Computed values

* BeGaAsTe in Pmn21, no. 31: a fit to the RPA's screening (on r2SCAN's bands) inverse screening radius 1.19 Å⁻¹
* SrCa2PbSe4 (201) surface in P4/mmm, no. 123: r2SCAN meta-GGA surface formation energy 0.53 J/m^2
* Bi2S3 (bismuth(III) sulfide) in P-3m1, no. 164, (0001)-oriented surface: r2SCAN+rVV10 valence band maximum below the vacuum level 6.44 eV
* Pd7Zn3 in P4/mmm, no. 123: DFT-LDA modulus of rigidity (G) 64 GPa, E-modulus 174 GPa
* NaCl-type indium monotelluride: r2SCAN+rVV10, from the optical spectrum Drude plasma frequency 6.73 eV
* LiAlTi2N4 in P2/m: G₀W₀@HSE06 with spin-orbit coupling E_inv (G0W0, negative for inverted bands) 1.00 eV, energy margin of the topological classification (G0W0) 1.00 eV
* Zr4CoNi in I422, no. 97: DFT (PBEsol) ρ 7.59 g/cm3, energy relative to the most stable decomposition products 4 meV/atom, total density of states (TDOS) at EF 1.08 per eV per atom
* YOF (yttrium oxyfluoride) in P-4, no. 81: r2SCAN meta-GGA V/N 13.5 Å3/atom; vs observed: YOF (R-3m): volume = 13.10 Å³/atom (diffraction)
* SmMoO3 in Pnma, no. 62, double counting: following, kelvin: 600: r2SCAN+DMFT at 600 K (remark: 4f levels left out) percentage of magnetic-ion-derived states at the poorer edge of the DMFT gap Eg, reported as 0 if Eg is zero or set by a wide band 77 %
* CdAlGe3Si3AsS in R3m: HSE06 hybrid DFT calculated Eg 1.16 eV
* Zr4CN in I41md: r2SCAN meta-GGA ρ 6.49 g/cm3, energy relative to the most stable decomposition products 32 meV/atom, crystal binding energy relative to isolated atoms 6.89 eV/atom, total density of states (TDOS) at EF 0.62 per eV per atom
* Na6BP(PO4)2 in Imm2: HSE06 hybrid DFT calculated Eg^dir 1.30 eV
* Zn3SiAs2Se2 in P-4m2, no. 115: r2SCAN meta-GGA calculated Eg 0.89 eV
* Ba2AgP in Fm-3m: r2SCAN+rVV10 modulus of rigidity (G) 24 GPa, E-modulus 59 GPa
* CsLiGa2S2Cl4 in P1, no. 1: HSE06 hybrid DFT formation energy per atom -1.45 eV/atom
* Cd2GaAlSb2Te2 in Pm, no. 6, bands: hse06, direction: fastest, kelvin: 300, field: 100, length: 50, height: 0.6: ensemble Monte Carlo (on r2SCAN's valleys corrected by HSE06, with an input set by hand) (remark: with an input chosen by hand) average electron velocity over the first 50 nm at 100 kV/cm 5.06 10⁷ cm/s, μe along the field (Monte Carlo) 3000 cm²/Vs